{"compound": "γ-Mg2GeO4", "system": "under biaxial strain of +2% in the (110) plane", "method": "LDA", "atomic volume [Å³/atom]": 10.2, "experiment": "unstrained Mg2GeO4 (Fd-3m): volume 10.01 Å³/atom (diffraction)"}
{"compound": "Ga3AlP3As", "space_group": "Cm, No. 8", "system": "under biaxial strain of +2% in the (001) plane", "method": "PBE", "effective mass of electrons [m₀]": 0.10}
{"compound": "Li2VO3", "space_group": "Cc", "system": "spins ferromagnetic", "method": "revPBE", "net magnetic moment μ [Bohr magnetons per atom]": 0.17}
{"compound": "ZrSiS", "space_group": "P4/nmm, No. 129", "method": "PBE", "atomic volume [Å³/atom]": 17.2, "experiment": "volume 16.95 Å³/atom (diffraction)"}
{"compound": "Mg2GeHfO6", "space_group": "Cc", "method": "MS2", "effective mass of electrons [m₀]": 0.41}
{"compound": "Al4N3P", "space_group": "Pm, No. 6", "method": "PBE", "cell parameter a [Å]": 5.327, "cell parameter along the b axis [Å]": 3.299, "c lattice constant [Å]": 5.789, "mass density [g/cm^3]": 2.952, "average nearest-neighbour interatomic distance [Å]": 1.959, "lattice parameter β (conventional cell) [degrees]": 90.55}
{"compound": "TiSi3O8", "space_group": "P-4m2", "system": "+1% uniaxial strain along [001]", "method": "r²SCAN", "average lateral strain [%]": -0.426}
{"compound": "SrAl2HfO6", "space_group": "P4/mmm, No. 123", "method": "r²SCAN", "remark": "doubtful", "directionally averaged hole effective mass (harmonic mean) [m₀]": 0.855}
{"compound": "MgHgZnTe3", "space_group": "P3m1, No. 156", "system": "under biaxial strain of -3% in the (0001) plane", "method": "PBE", "cell parameter a [Å]": 4.419, "c lattice constant [Å]": 11.44, "mass density [g/cm^3]": 5.775, "average nearest-neighbour interatomic distance [Å]": 2.740, "minimum first-shell coordination distance d_min of Mg [Å]": 2.763, "d_max from Mg to its first coordination shell [Å]": 2.810}
{"compound": "CaFCl", "space_group": "F-43m, No. 216", "method": "LDA", "mass density [g/cm^3]": 2.864, "average nearest-neighbour interatomic distance [Å]": 2.611, "cell parameter a [Å]": 6.029, "average nearest-neighbor distance at the 8-coordinate Ca site [Å]": 2.611}
{"compound": "SiP", "system": "sheet, -2% biaxial strain in its plane", "method": "PBEsol", "VBM depth below vacuum [eV]": 5.61}
{"compound": "Rh3O4", "space_group": "Fd-3m, No. 227", "system": "lattice parameters set to Co3O4 values", "method": "PBE", "average nearest-neighbour interatomic distance [Å]": 1.916, "average Rh-site bond length (first coordination sphere) [Å]": 1.932}
{"compound": "AuPdSn2", "space_group": "P-31m", "method": "PBEsol", "cell parameter a [Å]": 7.206, "c lattice constant [Å]": 5.587, "mass density [g/cm^3]": 10.72, "average nearest-neighbour interatomic distance [Å]": 2.770, "minimum first-shell coordination distance d_min of Au [Å]": 2.768, "d_max from Au to its first coordination shell [Å]": 2.794}
{"compound": "Ti3Hg", "space_group": "Pm-3m, No. 221", "method": "r²SCAN", "C44 [GPa]": 64.43, "Voigt-Reuss-Hill Poisson ratio ν_VRH": 0.310, "longitudinal sound velocity vl (polycrystalline) [km/s]": 4.924, "speed of sound (shear waves, polycrystal) [km/s]": 2.585, "θD from elastic constants [K]": 331.4}
{"compound": "Ni2PtPd", "space_group": "Pmmm, No. 47", "method": "PBE", "remark": "doubtful", "average Fermi velocity [10⁵ m/s]": 2.411}
{"compound": "Lu2CdS4 thiospinel", "system": "biaxially strained by +1.6% in the (001) plane, cell otherwise fixed", "method": "HSE06@PBE", "calculated Eg (direct) [eV]": 2.166, "experiment": "unstrained Lu2CdS4 (Fd-3m): band gap 2.5 eV (powder, 300 K, optical)"}